First-principles data

orthorhombic MoTi (Cmmm, no. 65) / SCAN / electronic DOS in a window of about ±0.2 eV centered on the Fermi energy: 1.144 states/eV per atom / avg. Fermi velocity v_F: 4.537 10⁵ m/s
tetragonal RuSnSr2O6 (I4/m, no. 87) / DFT (PBEsol) / electronic DOS in a window of about ±0.2 eV centered on the Fermi energy: 0.494 states/eV per atom / spin polarisation near the Fermi level: -99.55 % / maximum atom-resolved spin moment: 1.376 μ_B
trigonal Si3GeSn2 (P3m1, no. 156) / DFT (PBE) / electronic DOS in a window of about ±0.2 eV centered on the Fermi energy: 0.250 states/eV per atom
cubic Co4WTa (F-43m, no. 216) / DFT (PBEsol) / electronic DOS in a window of about ±0.2 eV centered on the Fermi energy: 1.631 states/eV per atom / spin polarisation near the Fermi level: -17.39 % / maximum atom-resolved spin moment: 0.329 μ_B
cubic AlCu (Pm-3m, no. 221), lattice fixed to that of CuIn / RPBE / electronic DOS in a window of about ±0.2 eV centered on the Fermi energy: 0.486 states/eV per atom / avg. Fermi velocity v_F: 9.802 10⁵ m/s
YPt2InBi (P4/nmm) / DFT (r2SCAN) / electronic DOS in a window of about ±0.2 eV centered on the Fermi energy: 0.508 states/eV per atom
rhombohedral Ti3Hf2N5 (R-3m, no. 166) / PW91 / electronic DOS in a window of about ±0.2 eV centered on the Fermi energy: 0.393 states/eV per atom
orthorhombic TaCrS4 (Cmmm, no. 65) / DFT (PBEsol) / electronic DOS in a window of about ±0.2 eV centered on the Fermi energy: 0.414 states/eV per atom / spin polarisation near the Fermi level: 38.82 % / maximum atom-resolved spin moment: 2.396 μ_B
fluorite-type Al2Pt (Fm-3m, no. 225), +2% biaxial strain parallel to (001) / DFT (r2SCAN) / electronic DOS in a window of about ±0.2 eV centered on the Fermi energy: 0.385 states/eV per atom / avg. Fermi velocity v_F: 10.21 10⁵ m/s
tetragonal Ni (I4/mmm, no. 139) / DFT (PBEsol) / electronic DOS in a window of about ±0.2 eV centered on the Fermi energy: 1.412 states/eV per atom / avg. Fermi velocity v_F: 3.161 10⁵ m/s / spin polarisation near the Fermi level: -68.09 % / maximum atom-resolved spin moment: 0.595 μ_B; vs experiment: Ni (Fm-3m): ordered moment 0.6 μB (for Ni, reduced to saturation at 0 K)
ZrNiSi2 (Pmc21) / DFT (PBEsol) / electronic DOS in a window of about ±0.2 eV centered on the Fermi energy: 0.574 states/eV per atom
MoP (P-6m2), -2% biaxial strain in the (10-10) plane / DFT (PBE) / electronic DOS in a window of about ±0.2 eV centered on the Fermi energy: 0.413 states/eV per atom / avg. Fermi velocity v_F: 5.940 10⁵ m/s / strain energy per atom: 17.56 meV/atom / half-trace of the in-plane stress tensor (compression negative): -9.601 GPa
Mg2AgZn (Fm-3m) / DFT (r2SCAN) / electronic DOS in a window of about ±0.2 eV centered on the Fermi energy: 0.257 states/eV per atom / avg. Fermi velocity v_F: 13.27 10⁵ m/s / modulus of rigidity (Hill average): 29.28 GPa / polycrystalline Young's modulus (Hill): 76.23 GPa / C11: 77.78 GPa / C12: 57.32 GPa
rhombohedral AgNiCo2 (R3m, no. 160) / DFT (PBE) / electronic DOS in a window of about ±0.2 eV centered on the Fermi energy: 0.916 states/eV per atom / avg. Fermi velocity v_F: 3.238 10⁵ m/s / spin polarisation near the Fermi level: -66.05 % / maximum atom-resolved spin moment: 1.801 μ_B
rhombohedral Co3Mn (R-3m, no. 166), -0.5% biaxial strain parallel to (0001) / DFT (PBEsol) / electronic DOS in a window of about ±0.2 eV centered on the Fermi energy: 1.277 states/eV per atom / avg. Fermi velocity v_F: 2.629 10⁵ m/s / spin polarisation near the Fermi level: -38.59 % / maximum atom-resolved spin moment: 2.599 μ_B / strain energy per atom: 0.958 meV/atom / half-trace of the in-plane stress tensor (compression negative): -2.340 GPa; vs experiment: unstrained Co0.75Mn0.25 (alloy, Fm-3m): ordered moment 0.6 μB (for Co, average moment)
TiNb2TaC4 (P2/m) / DFT (LDA) / electronic DOS in a window of about ±0.2 eV centered on the Fermi energy: 0.349 states/eV per atom
tetragonal Pb2Ni3Pt3 (P-4m2, no. 115) / DFT (PBE) (remark: doubtful) / electronic DOS in a window of about ±0.2 eV centered on the Fermi energy: 0.365 states/eV per atom
orthorhombic Nb2ZrHfSi4 (Pmm2, no. 25) / DFT (PBEsol) / electronic DOS in a window of about ±0.2 eV centered on the Fermi energy: 0.457 states/eV per atom
L12 Zn3Nb / DFT (r2SCAN) / electronic DOS in a window of about ±0.2 eV centered on the Fermi energy: 0.328 states/eV per atom / avg. Fermi velocity v_F: 5.757 10⁵ m/s / modulus of rigidity (Hill average): 80.60 GPa / polycrystalline Young's modulus (Hill): 202.1 GPa / C11: 216.1 GPa / C12: 96.82 GPa
MgZn (Pm-3m), at 5 GPa / r²SCAN+D3(BJ) / electronic DOS in a window of about ±0.2 eV centered on the Fermi energy: 0.281 states/eV per atom / avg. Fermi velocity v_F: 13.04 10⁵ m/s
Ta2PSbS2 (Cm), +1.5% shear strain between [010] and [100] / DFT (PBE) / electronic DOS in a window of about ±0.2 eV centered on the Fermi energy: 0.336 states/eV per atom / strain energy per atom: 0.679 meV/atom / shear stress σ_s: 0.768 GPa
MnBi (P63/mmc), at 1.5 GPa / DFT (LDA) / electronic DOS in a window of about ±0.2 eV centered on the Fermi energy: 1.193 states/eV per atom / avg. Fermi velocity v_F: 2.717 10⁵ m/s / spin polarisation near the Fermi level: -48.01 % / maximum atom-resolved spin moment: 2.857 μ_B; vs experiment: MnBi (low-temperature phase (LTP), P63/mmc) at ambient pressure: ordered moment 3.8 μB (for Mn, low temperature, approximate, neutron scattering)
tetragonal ZrMoN2 (P4/mmm, no. 123), lattice fixed to that of HfZrN2 / PW91 / electronic DOS in a window of about ±0.2 eV centered on the Fermi energy: 0.698 states/eV per atom / avg. Fermi velocity v_F: 4.524 10⁵ m/s
hexagonal AgMgB2 (P-6m2, no. 187), pressure: 6 GPa / PBE+D3(BJ) / electronic DOS in a window of about ±0.2 eV centered on the Fermi energy: 0.287 states/eV per atom / avg. Fermi velocity v_F: 7.806 10⁵ m/s